With DFT-PBE, we obtain for Ba3Ti2SnO9 (Cmmm) (-3% biaxial strain in the (001) plane) a volume of 13.1 A^3/atom.
Calculations on Al2AsSb (P3m1) with DFT-r2SCAN yield a hole conductivity effective mass (directional harmonic mean) of 0.264 m₀, a Voigt–Reuss–Hill shear modulus of 36.64 GPa, an E_VRH of 92.15 GPa, an elastic stiffness coefficient c11 of 116.2 GPa and an elastic stiffness coefficient c12 of 41.11 GPa.
With PET-OMat-S (machine-learned potential), we obtain for Ni9Ga3C (P4/mmm) a volume of 11.2 A^3/atom.
Calculations on KAlHf2O6 (Fm-3m) with MACE-MPA-0 (machine-learned potential) yield a lowest zone-center optical phonon frequency (negative if imaginary) of -257.1 1/cm.
Calculations on W2BSi (P-6m2) with DFT-PBEsol (remark: without LO-TO splitting) yield a highest optical phonon frequency at Γ of 699 1/cm.
Calculations on Sn4S3SeTe4 (P3m1) with PBE+D3(BJ) yield a lattice parameter a of 3.899 Å, a lattice parameter c of 24.25 Å, a density ρ of 6.036 g cm⁻³, an average nearest-neighbor distance of 2.770 Å, a distance from tellurium to the closest atom in its first coordination shell of 2.929 Å and a maximum distance from Te to its first-shell neighbors of 2.939 Å.
Calculations on YSb (Fm-3m) (same cell size and shape as ScSb) with AM05 yield a density of states within about 0.2 eV of the Fermi energy of 0.156 states/eV per atom and a Fermi velocity averaged over the Fermi surface of 8.376 10⁵ m/s.
Calculations on NbMnSi2 (Pmn21) with DFT-PBEsol yield a density ρ of 6.372 g cm⁻³, an average nearest-neighbor distance of 2.410 Å, a lattice parameter a of 3.800 Å, a unit-cell edge length b of 5.804 Å, a lattice parameter c of 4.821 Å and an average Nb-site bond length (15 nearest neighbors) of 2.907 Å.
Calculations on MoSi2-type TaNi2 (P = 6 GPa) with DFT-PBE yield a lattice parameter a of 3.144 Å, a lattice parameter c of 7.838 Å, a density ρ of 12.79 g cm⁻³, an average nearest-neighbor distance of 2.578 Å, a distance from nickel to the closest atom in its first coordination shell of 2.577 Å and a maximum distance from Ni to its first-shell neighbors of 2.614 Å. As measured, TaNi2 (I4/mmm) at ambient pressure has a = 3.16, c = 7.95 Å (diffraction).
With DFT-PBEsol, we obtain for orthorhombic CaTiO3 (Pnma) a calculated band gap Eg of 2.43 eV. In the lab, it shows a band gap of 3.4 eV (ceramic, approximate).
With HSE06@PBE, we obtain for AlB5As6 (P-6m2) a calculated direct band gap of 1.054 eV.
Calculations on YCd3 (Fm-3m) with PW91 yield a volume of 23.2 A^3/atom. Experimentally, it has a volume of 25.45 Å³/atom (diffraction).
Calculations on Hf4In2CN (P-3m1) with DFT-PBE yield a density of states within about 0.2 eV of the Fermi energy of 0.348 states/eV per atom.
With DFT-PBE, we obtain for FeGeSi (Ima2) (+5.4% shear strain between [001] and [100]) a density of states within about 0.2 eV of the Fermi energy of 0.438 states/eV per atom, a spin polarization P close to the Fermi level of -25.81 %, a max. atomic spin moment ms of 1.138 Bohr magnetons, a total energy per atom referenced to zero strain of 8.434 meV per atom and a tangential stress of 3.757 GPa.
With PET-OMat-S (machine-learned potential), we obtain for TiTaNb2N4 (P4/mmm) (at 3 GPa) a volume of 10.6 A^3/atom.
With r2SCAN+rVV10, we obtain for Bi2Te2Se (R-3m) (under biaxial strain of -3% in the (0001) plane) a calculated direct band gap of 0.526 eV. In the lab, Bi2Te2Se (R-3m) shows a band gap of 0.3 eV (n-type).
With DFT-PBE, we obtain for AlNbC2 (P63mc) (on the lattice of GaNbC2) (remark: doubtful) a hole conductivity effective mass (directional harmonic mean) of 0.802 m₀.
Calculations on Ge3Si3N8 (C2) with DFT-PBEsol yield a distance from nitrogen to the closest atom in its first coordination shell of 1.733 Å and a maximum distance from N to its first-shell neighbors of 1.864 Å.
With revPBE, we obtain for WVSiN (Pmm2) (remark: doubtful) an enthalpy of formation of -0.28 eV atom⁻¹.
With HSE06@PBE, we obtain for Ge5SiN8 (Pm) (shear strain of +3.6% between the [010] and [001] directions) a calculated band gap Eg of 3.71 eV.
With LAK, we obtain for RuTaO4 (P21/c) a magnetic moment of 0.17 μ_B/atom.
With GW (G0W0@PBE), we obtain for InGa2AlAs4 (P-4m2) (uniaxial strain ε = -1.2% along [100]) a calculated direct band gap of 1.099 eV.
Calculations on BeBr2 (P3121) with GW (G0W0@PBE) yield a calculated direct band gap of 7.377 eV.
Calculations on Zr7V (P-6m2) with PET-OMat-S (machine-learned potential) yield a bulk elastic modulus of 93 GPa.
With DFT-PBEsol, we obtain for V2W2CN3 (Pmm2) a maximum distance from W to its first-shell neighbors of 2.164 Å.
Calculations on KSrCO3F (P-6m2) with DFT-PBE yield a volume of 16.7 A^3/atom. Measurements on it find a volume of 16.07 Å³/atom (293 K, diffraction).
Calculations on Na2NiAlF7 (Imma) (shear strain of +2.4% between the [100] and [001] directions) with DFT-HSE06 yield a max. atomic spin moment ms of 1.760 Bohr magnetons. When unstrained Na2NiAlF7 (phase not stated) is measured, the ordered moment is 1.1 μB (for Ni, 4.2 K, neutron diffraction).
With BLYP+D3, we obtain for CdS (P63mc) a hole conductivity effective mass (directional harmonic mean) of 0.318 m₀. Measurements on CdS (phase not stated) find a hole mass of 0.8 m_e (weighted average).
With DFT-PBEsol, we obtain for NiFe (R-3m) (under biaxial strain of +1.5% in the (0001) plane) a density of states within about 0.2 eV of the Fermi energy of 0.918 states/eV per atom, a Fermi velocity averaged over the Fermi surface of 3.391 10⁵ m/s, a spin polarization P close to the Fermi level of -56.10 %, a max. atomic spin moment ms of 2.466 Bohr magnetons and an average in-plane normal stress (+ tensile, − compressive) of 5.777 GPa. When unstrained Fe0.5Ni0.5 (alloy, Fm-3m) is measured, the ordered moment is 2.54 μB (single crystal, for Fe, 300 K, disordered, neutron scattering).
With DFT-PBE, we obtain for InGaAl2O6 (R3) an elastic stiffness coefficient c33 of 317.9 GPa, an elastic stiffness coefficient c44 of 81.90 GPa, a ν_VRH of 0.293, a longitudinal wave speed cL in a polycrystal of 7.635 km/s, a transverse acoustic velocity vT in polycrystalline form of 4.133 km/s and a Debye temperature from elastic constants of 634.7 K.
With AM05, we obtain for HfMn (Pm-3m) (remark: doubtful: the cell isn't fully relaxed) a longitudinal wave speed cL in a polycrystal of 4.660 km/s, a transverse acoustic velocity vT in polycrystalline form of 2.430 km/s and a Debye temperature from elastic constants of 326.6 K.
With PBE+D3(BJ), we obtain for In4Se3S (P3m1) (under biaxial strain of -0.75% in the (0001) plane) a volume of 28.1 A^3/atom.